Li$_2$Cd$_3$O$_4$ (lithium cadmium oxide) (R$\bar{3}$m)
functional: DFT-HSE06
calculated least direct gap: 2.01 eV

beta-V$_2$O$_5$ (P2$_1$/m)
functional: DFT-HSE06
calculated least direct gap: 3.21 eV
observed: V2O5 (Pmmn): smallest direct gap = 2.3 eV (powder, diffuse reflectance)

Tl$_2$MnSiTe$_4$ (I$\bar{4}$2m)
functional: DFT-HSE06
calculated least direct gap: 0.98 eV

zircon-type TaBO$_4$
functional: DFT-HSE06
calculated least direct gap: 5.29 eV
calculated band gap with spin-orbit coupling: 5.25 eV

MgCd$_2$Se$_3$ (magnesium cadmium selenide) (Imm2)
functional: DFT-HSE06
calculated least direct gap: 2.12 eV
calculated band gap with spin-orbit coupling: 2.00 eV

Au3K2RbSb2 (R-3m)
functional: DFT-HSE06
calculated least direct gap: 1.48 eV
calculated band gap with spin-orbit coupling: 1.16 eV

YAg3P2S8 (C2/c)
functional: DFT-HSE06
calculated least direct gap: 3.10 eV
density: 3.82 g/cm³
energy above competing phases: 2 meV/atom

As$_2$Se$_5$ (P2$_1$/c)
functional: DFT-HSE06
calculated least direct gap: 2.27 eV